Li2CaI4 (C2/m) was studied in rev-vdW-DF2, where its ΔH<sub>f</sub> equals -1.7 eV/atom. Within WC, monoclinic Ba<sub>2</sub>CN<sub>2</sub>Br<sub>2</sub> (No. 12) is found to have a ΔH<sub>f</sub> of -1.5 eV/atom. MgSnSbBi (R3m) was studied in hybrid DFT (HSE06) (remark: doubtful: it includes the strain energy of another functional's geometry), where its ΔH<sub>f</sub> equals -0.1 eV/atom. rhombohedral TiVO<sub>3</sub> (No. 161) was studied in hybrid DFT (HSE06) (remark: not the ground state), where its ΔH<sub>f</sub> equals -3.0 eV/atom. Within DFT (LDA), tetragonal Ti<sub>3</sub>ZnCo<sub>2</sub> (No. 123) (remark: doubtful: it includes the strain energy of another functional's geometry) is found to have a ΔH<sub>f</sub> of -0.3 eV/atom. Within DFT (PBEsol), hexagonal Mo<sub>3</sub>Rh<sub>2</sub>Ni (No. 187) is found to have a ΔH<sub>f</sub> of 0.0 eV/atom. Within PET-OMat-S (machine-learned potential), HfTiTa6Si4 (Amm2) is found to have a ΔH<sub>f</sub> of -0.6 eV/atom. Within PET-OMat-S (machine-learned potential), trigonal LaZr<sub>3</sub>Al<sub>8</sub> (No. 156) is found to have a ΔH<sub>f</sub> of -0.5 eV/atom. TiTaWAg (P4mm) was studied in DFT (r2SCAN), where its ΔH<sub>f</sub> equals 0.1 eV/atom. orthorhombic Mn<sub>3</sub>CoB<sub>2</sub> (No. 42) was studied in r²SCAN+rVV10, where its ΔH<sub>f</sub> equals -0.3 eV/atom. Within DFT (r2SCAN), monoclinic TiRu<sub>2</sub>CN<sub>2</sub> (No. 8) is found to have a ΔH<sub>f</sub> of -0.3 eV/atom. tetragonal Au<sub>2</sub>SnCuIn<sub>2</sub> (No. 115) was studied in PBEsol+SOC (remark: doubtful: it includes the strain energy of another functional's geometry), where its ΔH<sub>f</sub> equals -0.1 eV/atom. Within DFT (LDA), ullmannite-type IrBiTe is found to have a ΔH<sub>f</sub> of -0.3 eV/atom. monoclinic Cd<sub>5</sub>ZnTe<sub>4</sub>Se<sub>2</sub> (No. 8) was studied in r²SCAN+SOC (remark: doubtful: it includes the strain energy of another functional's geometry), where its ΔH<sub>f</sub> equals -0.6 eV/atom. tetragonal V<sub>4</sub>MoAl (No. 123) was studied in DFT (PBEsol), where its ΔH<sub>f</sub> equals -0.1 eV/atom. cubic VCu<sub>3</sub> (No. 225) was studied in MS-PBEl, where its ΔH<sub>f</sub> equals 0.1 eV/atom. Within WC, stannite Cu<sub>2</sub>HgSiTe<sub>4</sub> (No. 121) (remark: doubtful: it includes the strain energy of another functional's geometry) is found to have a ΔH<sub>f</sub> of 0.0 eV/atom. Within DFT (LDA), rhombohedral TaNSe (No. 166) (remark: doubtful: it includes the strain energy of another functional's geometry) is found to have a ΔH<sub>f</sub> of -1.2 eV/atom. Within DFT (PBEsol), BaCaCuAg (Amm2) is found to have a ΔH<sub>f</sub> of -0.1 eV/atom. tetragonal MgHgSn<sub>2</sub>As<sub>4</sub> (No. 82) was studied in DFT (LDA), where its ΔH<sub>f</sub> equals -0.1 eV/atom. Within DFT (PBEsol), monoclinic In<sub>4</sub>Al<sub>3</sub>P<sub>6</sub>Bi (No. 8) is found to have a ΔH<sub>f</sub> of -0.3 eV/atom. Within rSCAN, CaY2SnN (P4/mmm) is found to have a ΔH<sub>f</sub> of -1.2 eV/atom. Within r²SCAN+rVV10, hexagonal TaNiAl (No. 187) (remark: doubtful: it includes the strain energy of another functional's geometry) is found to have a ΔH<sub>f</sub> of -0.3 eV/atom. SrSi2 (Pnma) was studied in PET-OMAD-S (machine-learned potential), where its ΔH<sub>f</sub> equals -0.4 eV/atom. As measured, SrSi2 (I41/amd) has a formation enthalpy of -120.9 kJ/mol (298 K, Knudsen effusion mass spectrometry and weight loss). Within DFT (PBEsol), LiAg2Sc3O6 (C2/m) is found to have a ΔH<sub>f</sub> of -2.5 eV/atom. Within r²SCAN+rVV10, ScNiSn (F-43m) is found to have a ΔH<sub>f</sub> of -0.7 eV/atom. Si5C (P3m1) was studied in BLYP (remark: doubtful: it includes the strain energy of another functional's geometry), where its ΔH<sub>f</sub> equals 0.3 eV/atom. Within DFT (LDA), Y4CuZn (P4/mmm) is found to have a ΔH<sub>f</sub> of -0.2 eV/atom. Within hybrid DFT (HSE06), rhombohedral Li<sub>2</sub>TlAsBr<sub>6</sub> (No. 148) is found to have a ΔH<sub>f</sub> of -1.1 eV/atom. Within DFT (PBEsol), cubic PtNi<sub>3</sub>Al<sub>4</sub> (No. 229) is found to have a ΔH<sub>f</sub> of -0.7 eV/atom. Zr2WAu (Fm-3m) was studied in hybrid DFT (HSE06), where its ΔH<sub>f</sub> equals -0.1 eV/atom. Cd2Mg2ZnSe5 (R3m) was studied in revTPSS (remark: doubtful: it includes the strain energy of another functional's geometry), where its ΔH<sub>f</sub> equals -0.9 eV/atom.